Calculated properties

LaNi2 (space group C2/m); r²SCAN; atomic volume 19 Å^3/atom; vs measured: LaNi2 (Fd-3m): volume = 16.56 Å³/atom (diffraction)